formula, symmetry, system, method, remark, result, measured
hexagonal Ti2S, P63/mmc, on the lattice of Zr2S, r2SCAN, -, product of resistivity and electron mean free path along the c direction 24.91 10⁻¹⁶ Ω m², -
zinc-blende gallium phosphide, F-43m, -, HSE06, -, calculated E_g (direct) 2.874 eV, "smallest direct gap = 2.8 eV (zincblende, Γ15v to Γ1c)"
Rh7Co, Fm-3m, -, HSE06, not the ground state; without LO-TO splitting, top zone-centre optical mode 252 cm-1, -
tetragonal AgBSe2, I-42d, -, SevenNet-l3i5 (machine-learned potential), doubtful: the cell is unstable against strain in DFT, C44 18.63 GPa; ν_VRH 0.363; polycrystalline P-wave velocity 3.910 km s⁻¹; polycrystalline shear wave velocity 1.812 km s⁻¹; Debye temperature from elastic constants 225.6 K, -
trigonal ReTi2, P-3m1, -, rev-vdW-DF2, -, mean density of states in a window of roughly ±0.2 eV centred on E_F 1.073 states/eV per atom; average band velocity magnitude at E_F 2.922 10⁵ m/s, -
rhombohedral PtN2O2, R-3m, +1.5% biaxial strain in the (0001) plane, rev-vdW-DF2, -, E_strained − E_unstrained 4.155 meV per atom; ⟨σ_∥⟩ (tension positive) 3.409 GPa, -
monoclinic InSc3Sr2O8, Cm, +2.25% biaxial strain in the (100) plane, r2SCAN, -, lowest zone-center optical phonon frequency (negative if imaginary) 79.64 cm-1, -
tetragonal Al3AgY4, I4/mmm, -, PET-OMat-S (machine-learned potential), without LO-TO splitting, top zone-centre optical mode 258 cm-1, -
tetragonal GaMn3, -, -2% uniaxial strain along [001], PBEsol, -, lowest zone-center optical phonon frequency (negative if imaginary) 165.3 cm-1, -
monoclinic Zn4MgSeS2Te2, Cm, -, HSE06, -, cell volume per atom 25 Å³ per atom, -
tetragonal SnAgAu2, P4/mmm, -, LDA, -, mean density of states in a window of roughly ±0.2 eV centred on E_F 0.277 states/eV per atom; average band velocity magnitude at E_F 10.04 10⁵ m/s, -
Hf3NbCN3, P3m1, -, PET-OMat-S (machine-learned potential), without LO-TO splitting, top zone-centre optical mode 684 cm-1, -
tetragonal Ir7Ag, P4/mmm, -, r2SCAN, -, mean density of states in a window of roughly ±0.2 eV centred on E_F 0.848 states/eV per atom, -
trigonal AlInN2, P3m1, -0.75% uniaxial strain along [0001], r2SCAN, -, calculated E_g (direct) 1.086 eV, "Al0.5In0.5N (alloy, wurtzite, P63mc): optical gap = 2.56 eV (film, sputtered on sapphire, degenerate n-type 10^20-10^21 cm-3, Burstein-Moss shifted)"
rock-salt PbTe, Fm-3m, +0.75% uniaxial strain along [110], GFN1-xTB (tight binding), -, cell volume per atom 30 Å³ per atom, "unstrained PbTe (Fm-3m): volume = 33.61 Å³/atom (298 K, diffraction)"
monoclinic ZnCa2Sr3N3Cl3, Cm, -, r2SCAN, doubtful, orientationally averaged effective hole mass (harmonic average) 1.665 m_e, -
delafossite AgInO2, R-3m, +0.8% biaxial strain in the (11-20) plane, PBEsol, -, cell volume per atom 15 Å³ per atom, unstrained AgInO2 (R-3m): volume = 14.63 Å³/atom (diffraction)
MgGa2GeN4, I-42m, -1.5% uniaxial strain along [001], BEEF-vdW, -, lowest zone-center optical phonon frequency (negative if imaginary) 195.0 cm-1, -
cubic CrBa2SbO6, Fm-3m, -0.75% biaxial strain in the (111) plane, PBE0, -, cell volume per atom 13 Å³ per atom, -
tetragonal Ga6P2As3Sb, P-4m2, +3% biaxial strain in the (001) plane, HSE06, -, strain perpendicular to the (001) plane -2.606 %, -
BaNi2Si2, C2/m, -, optB86b-vdW, -, mean density of states in a window of roughly ±0.2 eV centred on E_F 0.382 states/eV per atom, -
monoclinic SiGeS4, P21, -, r2SCAN, -, electron effective mass 0.96 m_e, -
trigonal BaLi2Se2, P-3m1, -, r2SCAN, -, orientationally averaged effective hole mass (harmonic average) 0.602 m_e, -
orthorhombic Pt3NbTa, Cmcm, -, AM05, doubtful: it includes the strain energy of another functional's geometry, formation energy from the elements -0.6 eV atom⁻¹, -
rhombohedral PtPb3S7Te, R3m, -, r2SCAN, -, calculated density 6.020 g cm⁻³; average nearest-neighbor distance 2.468 Å; lattice parameter a 7.219 Å; cell parameter along the c axis 21.43 Å; average of the 6 shortest interatomic distances from the Pb site 3.022 Å, -
trigonal Ti3HfSi2C6, P3m1, -, PBEsol, -, C44 -2.01 GPa, -
trigonal Zr2Hf2C, P-3m1, -, HSEsol, -, cell volume per atom 19 Å³ per atom, -
monoclinic InAlCd4Sr2Si2, C2, at 1 GPa, HISS, -, cell volume per atom 23 Å³ per atom, -
tetragonal Ti2Ta3, I4/mmm, -, PBEsol, -, "bulk resistivity × MFP, basal plane 4.232 10⁻¹⁶ Ω m²; product of resistivity and electron mean free path along the c direction 6.495 10⁻¹⁶ Ω m²; ν_VRH 0.414; polycrystalline P-wave velocity 4.019 km s⁻¹; polycrystalline shear wave velocity 1.539 km s⁻¹; Debye temperature from elastic constants 201.8 K", -
tetragonal silver gallium telluride, I-42d, -, AM05, -, calculated E_g (direct) 0.306 eV, "band gap = 1.31 eV (chalcopyrite, 300 K, direct)"
tetragonal ZrLaAs, P4/nmm, -, r2SCAN, -, formation energy from the elements -1.1 eV atom⁻¹, -
tetragonal CdLi2SiSe4, I-42m, -, r2SCAN, -, calculated E_g (direct) 2.459 eV, -